Calculations on CaAl2C2 (P2/m, #10) with DFT (PBE) yield a volume of 14.8 Å³ per atom. Calculations on TaSn (P6_3mc, #186) with MACE-MPA-0 (machine-learned potential) yield a volume of 24.3 Å³ per atom. With MACE-MPA-0 (machine-learned potential), we obtain for In3GaSe4 (Cmmm) a volume of 25.4 Å³ per atom. With PBE+U, we obtain for EuSr2WO6 (P21/c) a volume of 15.3 Å³ per atom. With DFT-LDA, we obtain for ordered Mg0.2Zn0.8S (R3m, #160) (at 4 GPa) a volume of 18.4 Å³ per atom. Calculations on Ta3VO10 (Amm2, #38) with PET-OMAD-S (machine-learned potential) yield a volume of 16.3 Å³ per atom. With DFT (PBEsol), we obtain for PbRu2SnO6 (P4/mmm) (at 4 GPa) a volume of 11.9 Å³ per atom. When WB2 (P63/mmc) is measured, the volume is 8.91 Å³/atom (diffraction). Calculations on hP12-WB2 with DFT (PBEsol) yield a volume of 9.1 Å³ per atom. With PET-OMAD-S (machine-learned potential), we obtain for WAlN (P4/nmm, #129) a volume of 12.1 Å³ per atom. Calculations on ordered MoSe1.5Te0.5 (P3m1, #156) (+0.75% biaxial strain in the (0001) plane) with DFT-LDA yield a volume of 20.7 Å³ per atom. Experiment gives Cs3As (P63cm) a volume of 46.77 Å³/atom (293 K, diffraction). Calculations on Cs3As (Fm-3m, #225) with DFT (r2SCAN) yield a volume of 43.3 Å³ per atom. With PET-MAD-S 1.6 (machine-learned potential), we obtain for Ta2NbWO8 (Imm2, #44) (+0.8% biaxial strain in the (001) plane) a volume of 11.7 Å³ per atom. In the lab, unstrained GeTe (Fm-3m) shows a volume of 27.16 Å³/atom (diffraction). Calculations on α-GeTe (R3m, #160) (-2.4% biaxial strain in the (0001) plane) with MACE-MPA-0 (machine-learned potential) yield a volume of 28.2 Å³ per atom. With MACE-MPA-0 (machine-learned potential), we obtain for ordered CuIn0.5Ga0.5O2 (P-3m1, #164) a volume of 12.9 Å³ per atom. In the lab, unstrained La2Ti2O7 (P21) shows a volume of 12.65 Å³/atom (diffraction). With DFT (r2SCAN), we obtain for pyrochlore La2Ti2O7 (Fd-3m) (+2% biaxial strain in the (001) plane) a volume of 13.2 Å³ per atom. Experimentally, RhGe (Pnma) has a volume of 15.01 Å³/atom (diffraction). Calculations on FeSi-type RhGe with DFT (PBEsol) yield a volume of 14.4 Å³ per atom. As measured, unstrained Ga2O3 (C2/m) has a volume of 10.44 Å³/atom (273 K, diffraction). Calculations on monoclinic Ga2O3 (+3% uniaxial strain along [100]) with GFN1-xTB (tight binding) yield a volume of 11.3 Å³ per atom. With WC, we obtain for FeCoMnNi (Pmmm) (remark: not the ground state) a volume of 10.5 Å³ per atom. Calculations on Ga2AlAs3 (P3m1, #156) with GFN1-xTB (tight binding) yield a volume of 23.2 Å³ per atom. Calculations on Ag2HCl (R-3m) with SevenNet-l3i5 (machine-learned potential) yield a volume of 16.0 Å³ per atom. Experiment gives Sn (Fd-3m) a volume of 34.19 Å³/atom (diffraction). With MACE-MPA-0 (machine-learned potential), we obtain for α-Sn (Fd-3m, #227) a volume of 35.8 Å³ per atom. In experiments on SiC (51-layer polytype, R3m) at ambient pressure, the volume is 10.34 Å³/atom (diffraction). Calculations on SiC (P3m1, #156) (at 4.5 GPa) with GFN1-xTB (tight binding) yield a volume of 11.1 Å³ per atom. Calculations on Ba2CuTe3 (P-6, #174) with PBE+D3(BJ) yield a volume of 47.5 Å³ per atom. Calculations on NiPb3P4 (I-42m, #121) (-2% biaxial strain in the (100) plane) with DFT (PBE) yield a volume of 25.7 Å³ per atom.